Calculated properties

MgCdZn2Se4 (space group I-4)
functional: DFT (r2SCAN)
V/N: 25.0 Å^3/atom

FeCoSi2 (space group P21), (102) surface
functional: DFT (r2SCAN)
work function: 4.63 eV

δ-NiIn (space group Pm-3m), (221) surface, no spin
functional: DFT (r2SCAN)
surface energy σ: 1.19 J/m²

Ni<sub>5</sub>Si<sub>8</sub> (space group Pm-3m, no. 221)
functional: a learned potential, on a structure that the potential relaxed and DFT didn't
volume after relaxation with a machine-learning interatomic potential instead of DFT: 12.52 Å^3/atom
MLIP formation energy (MLIP-relaxed structure, no DFT relaxation): -0.242 eV/atom
machine-learned force field energy above the hull of competing phases (MLFF-optimised geometry, not optimised by DFT): 126 meV atom⁻¹

CsN<sub>5</sub>Zr<sub>4</sub> (space group Cmmm, no. 65)
functional: r²SCAN+rVV10
V/N: 15.3 Å^3/atom

AcO<sub>4</sub>Ta (space group P2<sub>1</sub>/c, no. 14)
functional: DFT (r2SCAN)
formation energy: -3.43 eV/atom

β-Bi<sub>2</sub>O<sub>3</sub>
functional: DFT (r2SCAN)
hydrogenic donor binding energy: 5.9 meV
donor Bohr radius: 37.8 Å
static relative permittivity ε<sub>r</sub> screening a point charge: 33.0

CuLa<sub>2</sub>LiO<sub>2</sub>Se<sub>2</sub> (space group P-4m2, no. 115)
functional: DFT (r2SCAN)
V/N: 18.4 Å^3/atom

Be<sub>2</sub>Pt<sub>3</sub>Y (space group P6/mmm, no. 191)
functional: DFT-PBEsol
formation energy: -0.99 eV/atom

MnIn(PO4)2 (space group P-1)
functional: r²SCAN+U
remark: the magnetic order is undecided
max. atomic moment: 3.31 μB
saturation magnetisation μ_0M_s: 0.34 T
energy gain of the FM state over the most stable alternative spin configuration: -0.2 meV per magnetic atom

Ca<sub>3</sub>CdMgO<sub>5</sub> (space group P3m1, no. 156)
functional: derived from a search for surface states (r²SCAN)
remark: a learned potential puts a cut that couldn't be used 0.39 J/m² lower
surface band gap as a percentage of the bulk gap at the semi-local level: 92 %

AgInS<sub>4</sub>Zn<sub>2</sub> (space group I-4, no. 82)
functional: hybrid DFT (HSE06)
calculated lowest direct bandgap: 2.10 eV
calculated band-gap energy (incl. SOC): 2.09 eV
D<sub>calc</sub>: 4.51 g/cm³
E<sub>hull</sub> (compound itself excluded from the hull): 13 meV atom⁻¹
measured: Ag0.5In0.5ZnS2 (alloy): optical gap 1.95 eV (solid solution of ZnS and AgInS2)

Ca<sub>5</sub>N<sub>6</sub>Ti<sub>2</sub> (space group C2/m, no. 12)
functional: DFT (r2SCAN)
B<sub>0</sub>: 89 GPa

GeNi<sub>2</sub>O<sub>14</sub>Tc<sub>2</sub>Te(0001) (space group P-31c, no. 163)
functional: HSE06, as a correction to r²SCAN+U+rVV10
ionization potential from the HSE06 hybrid functional: 9.72 eV
hybrid-functional (HSE06) electron affinity at the most stable facet: 5.40 eV

Br<sub>8</sub>PbRb<sub>6</sub> (space group R-3, no. 148)
functional: r²SCAN+rVV10
calculated band gap E<sub>g</sub>: 4.43 eV

BiSe (space group P-3m1, no. 164)
functional: r²SCAN+D4
D<sub>calc</sub>: 7.94 g/cm³
E<sub>hull</sub> (compound itself excluded from the hull): 63 meV atom⁻¹
DOS at E<sub>F</sub>: 0.31 per eV per atom
measured: BiSe (nevskite, P-3m1): density 8.31 g/cm³

O<sub>12</sub>V<sub>5</sub> (space group C2, no. 5)
functional: r²SCAN+U
remark: the magnetic order is undecided
magnetic moment per atom: 0.06 μ_B/atom

NZn<sub>2</sub>Zr<sub>4</sub> (space group Fd-3m, no. 227)
functional: DFT (r2SCAN)
magnetic moment per atom: 0.00 μ_B/atom

In<sub>2</sub>SSe<sub>2</sub> (space group I4<sub>1</sub>/amd, no. 141)
functional: r²SCAN+rVV10
formation energy: -0.69 eV/atom

Li<sub>7</sub>MgN<sub>9</sub>O<sub>7</sub>Si<sub>8</sub> (space group P1, no. 1)
functional: r²SCAN+rVV10
hole self-trapping energy: 1.08 eV
ε<sub>STH</sub> − ε<sub>VBM</sub>: 2.14 eV

O<sub>2</sub>Ti (space group Fd-3m, no. 227)
functional: hybrid DFT (HSE06)
formation energy: -3.15 eV/atom
measured: O2Ti (phase not stated): formation enthalpy -218 kcal/mol (298 K)

Ni<sub>7</sub>Sc<sub>2</sub> (space group R-3m, no. 166)
functional: DFT (r2SCAN)
remark: the magnetic order is undecided
magnetic moment per atom: 0.20 μ_B/atom

B<sub>2</sub>Fe<sub>5</sub>Si (space group I4/mcm, no. 140)
functional: DFT (r2SCAN)
magnetic moment per atom: 1.41 μ_B/atom
measured: net moment 1.13 μB/atom (at 5 K, from the magnetisation in 5 T, on a polycrystal)

C<sub>2</sub>TaU (space group R-3m, no. 166), element: C, hole: whole
functional: r²SCAN, with a whole hole
remark: may be 1 to 2 eV off in a magnet with no gap
first inflection point of the C K-edge with a full core hole: 282.2 eV
position of the lowest-energy peak in the carbon K-edge X-ray absorption spectrum calculated with a full 1s core hole: 285.4 eV
energy of the strongest C K-edge peak (full core hole): 285.4 eV

Pm31YbN31S (space group P-1)
functional: HSEsol
D<sub>calc</sub>: 8.19 g/cm³
E<sub>hull</sub> (compound itself excluded from the hull): 10 meV atom⁻¹

Bi<sub>2</sub>Mg<sub>5</sub>NiO<sub>9</sub> (space group Aem2, no. 39)
functional: r²SCAN+U
formation energy: -2.29 eV/atom

Pt<sub>10</sub>Rh<sub>23</sub>Ta<sub>7</sub> (space group P-6m2, no. 187)
functional: DFT-PBEsol
B<sub>0</sub>: 290 GPa

As<sub>2</sub>GaNaSr<sub>3</sub>Te<sub>2</sub> (space group P2<sub>1</sub>/c, no. 14), neutral Vac<sub>Te</sub> defect
functional: r²SCAN+rVV10
vacancy-induced Δμ<sub>tot</sub>: 0.00 μB

Mg3Te2I2 (space group P-3m1), (0001) surface
functional: DFT (r2SCAN)
surface energy σ: 0.02 J/m²

Cd<sub>2</sub>Cl<sub>2</sub>S (space group P-3m1, no. 164)
functional: hybrid DFT (HSE06)
calculated lowest direct bandgap: 3.11 eV

AcO (space group R-3m)
functional: r²SCAN+rVV10
D<sub>calc</sub>: 8.73 g/cm³
E<sub>hull</sub> (compound itself excluded from the hull): 106 meV atom⁻¹
cohesive energy (E<sub>coh</sub>): 6.29 eV/atom
DOS at E<sub>F</sub>: 0.24 per eV per atom

Al<sub>2</sub>BeN<sub>4</sub>Si (space group Pc, no. 7)
functional: hybrid DFT (HSE06)
V/N: 9.3 Å^3/atom